Calculated properties

Calculations on NiCuAl2 (P4mm) with WC (remark: doubtful: it includes the strain energy of another functional's geometry) yield an energy of formation of -0.32 eV per atom.
Calculations on InAg₃O₂ (Pmma) with PBEsol (remark: doubtful: it includes the strain energy of another functional's geometry) yield an energy of formation of -0.15 eV per atom.
In the lab, SiC (β, cubic, F-43m) shows a formation enthalpy of -0.338 eV/atom (298 K). Calculations on 19H-silicon carbide with PET-OMat-S (machine-learned potential) yield an energy of formation of -0.26 eV per atom.
With PBE, we obtain for GeZn₃O₄ (P3m1) an energy of formation of -1.23 eV per atom.
As measured, CuBr (F-43m) has a formation enthalpy of -104.6 kJ/mol (298 K). Calculations on zinc-blende copper(I) bromide (started as I-4m2) with PBE+D3(BJ) yield an energy of formation of -0.32 eV per atom.
With LAK, we obtain for lanthanum titanium trioxide (LaTiO₃) (P3m1) (remark: doubtful: it includes the strain energy of another functional's geometry) an energy of formation of -3.18 eV per atom.
Experimentally, Cu2S (chalcocite, P21/c) has a formation enthalpy of -79.5 kJ/mol (298.15 K). With r2SCAN, we obtain for copper(I) sulfide (Cu₂S) (Cmcm) an energy of formation of -0.22 eV per atom.
Calculations on SnBi (I4̄m2) with r2SCAN yield an energy of formation of 0.12 eV per atom.
Experimentally, GaAs (F-43m) has a formation enthalpy of -71 kJ/mol (298 K). Calculations on zinc-blende gallium arsenide (F4̄3m) with PBE yield an energy of formation of -0.35 eV per atom.
Calculations on BaBeS₄ (P2₁/c) with PBE yield an energy of formation of -0.73 eV per atom.
With PBE, we obtain for TaVO₅ (I4mm) an energy of formation of -2.35 eV per atom.
Calculations on HfZr3Se8 (P-4m2) with LDA yield an energy of formation of -1.10 eV per atom.
Calculations on ordered MgSe₀.₄Te₀.₆ (R3m) with PBE yield an energy of formation of -1.00 eV per atom.
As measured, CrSb (P63/mmc) has a formation enthalpy of -6 kJ/mol (give or take 0.028, at 298 K, by direct synthesis calorimetry). Calculations on NiAs-type chromium antimonide (P6₃/mmc) with PBEsol yield an energy of formation of 0.15 eV per atom.
With PBE, we obtain for ordered Mg₀.₄Zn₀.₆O (Cm) (remark: doubtful: it includes the strain energy of another functional's geometry) an energy of formation of -2.04 eV per atom.
With rev-vdW-DF2, we obtain for Ga₃As₂Sb (Imm2) an energy of formation of -0.23 eV per atom.
Calculations on calcium selenogallate (CaGa₂Se₄) (I4̄) with PET-OMAD-S (machine-learned potential) yield an energy of formation of -0.94 eV per atom.
Calculations on V₄InC₃ (P6₃/mmc) with MACE-MPA-0 (machine-learned potential) yield an energy of formation of -0.45 eV per atom.
Calculations on In₂GaAs₃ (P3m1) (P3m1 order with 17% unlike pairs) with PET-OMat-S (machine-learned potential) yield an energy of formation of -0.24 eV per atom.
As measured, GeO2 (P42/mnm) has a formation enthalpy of -580.1 kJ/mol (298.15 K). Calculations on rutile GeO2 (P42/mnm) with LAK yield an energy of formation of -1.88 eV per atom.
Calculations on In₂AlAs₃ (P3m1) with r2SCAN (remark: doubtful: it includes the strain energy of another functional's geometry) yield an energy of formation of -0.45 eV per atom.
With SevenNet-l3i5 (machine-learned potential), we obtain for ErNbO2 (R-3m) an energy of formation of -2.10 eV per atom.
Calculations on ZrSi3Ge4 (Amm2) with LAK (remark: doubtful: it includes the strain energy of another functional's geometry) yield an energy of formation of 0.25 eV per atom.
Calculations on Pb₂BiTaS₆ (C2/m) with SevenNet-l3i5 (machine-learned potential) yield an energy of formation of -0.56 eV per atom.
Calculations on Mg₂Sb (I4/mmm) with vdW-DF2 yield an energy of formation of -0.20 eV per atom.
Calculations on Tb3Ni13B2 (P6/mmm) with PBE yield an energy of formation of -0.43 eV per atom.
With r2SCAN, we obtain for ordered In₀.₂₅Ga₀.₇₅P₀.₇₅Sb₀.₂₅ (Pmm2) (remark: doubtful: it includes the strain energy of another functional's geometry) an energy of formation of -0.35 eV per atom.
Calculations on Ga7AlP8 (P3m1) with PBE (remark: doubtful: it includes the strain energy of another functional's geometry) yield an energy of formation of -0.46 eV per atom.
Calculations on CoMoS₂Se₂ (Cm) with LDA yield an energy of formation of -0.54 eV per atom.
Calculations on AlAgSTe (Pmm2) with PET-OMat-S+D3(BJ) (machine-learned potential) yield an energy of formation of -0.32 eV per atom.
Calculations on CoFeSe₂ (P4̄m2) with PBE (remark: doubtful: it includes the strain energy of another functional's geometry) yield an energy of formation of -0.28 eV per atom.
Calculations on RuCu (P3m1) with PBE (remark: doubtful: it includes the strain energy of another functional's geometry) yield an energy of formation of 0.25 eV per atom.